Simulation summary

[PBE+D3(BJ)] In2SeS [P-6m2]: average volume per atom = 27.7 Å^3/atom
[PET-OMat-S (machine-learned potential)] WNb3O8 [Immm], -1% strain applied along the [010] axis: average volume per atom = 12.3 Å^3/atom
[PET-MAD-S 1.6 (machine-learned potential)] Cd5S2Se2Te [I-4m2]: average volume per atom = 28.6 Å^3/atom
[rev-vdW-DF2] Pt2SnSb2Te6 [R3m], (0001) biaxial strain, ε = -2%: lattice constant a = 4.080 angstrom, lattice constant c = 62.54 angstrom, density = 8.387 g/cm3, average nearest-neighbor distance = 2.908 angstrom, shortest Te–X distance (X in the first shell) = 2.679 angstrom, distance from tellurium to the furthest atom in its first coordination sphere = 3.326 angstrom
[r2SCAN meta-GGA] double perovskite LiSr2ReO6 [Fm-3m]: electron effective mass m* = 0.97 m_e
[rSCAN] tungsten disulphide (WS2), nanosheet: E_vac − E_VBM = 5.99 eV
[DFT (PBE)] aluminium tantalate (AlTaO4) [Cmc21], with the lattice vectors of ScTaO4: average nearest-neighbor distance = 1.862 angstrom, mean Al-site bond distance (CN = 7) = 2.289 angstrom
[WC] rock-salt BaO [Fm-3m]: Voigt–Reuss–Hill shear modulus = 40.19 GPa, modulus of elasticity (Hill average) = 102.9 GPa, c11 = 142.3 GPa, c12 = 45.89 GPa, c44 = 35.58 GPa; vs experimental value: shear modulus = 35.37 GPa (rock salt, 298 K, adiabatic, Hill average of single-crystal constants, ultrasonic pulse), C11 = 125.7 GPa (single crystal, 293 K, ultrasonic), C12 = 50 GPa, C44 = 34 GPa (single crystal, single-crystal ultrasonics)
[r2SCAN meta-GGA] B2PN [P-4m2] (remark: without LO-TO splitting): highest optical phonon frequency at Γ = 921 cm⁻¹
[DFT (PBEsol)] SnS [Pnma], -2.4% biaxial strain in the (010) plane: softest optical mode frequency at q = 0 (negative if unstable) = 40.12 cm⁻¹
[DFT (PBE)] PtSi2C2Sn [Imm2], +1% strain applied along the [100] axis: E_strained − E_unstrained = 1.242 meV per atom, σ (uniaxial, tension positive) = 2.742 GPa
[DFT-LDA] Cu4Ni [C2/m], (100) biaxial strain, ε = -1%: distance from nickel to the furthest atom in its first coordination sphere = 2.473 angstrom, strain perpendicular to the (100) plane = 1.022 %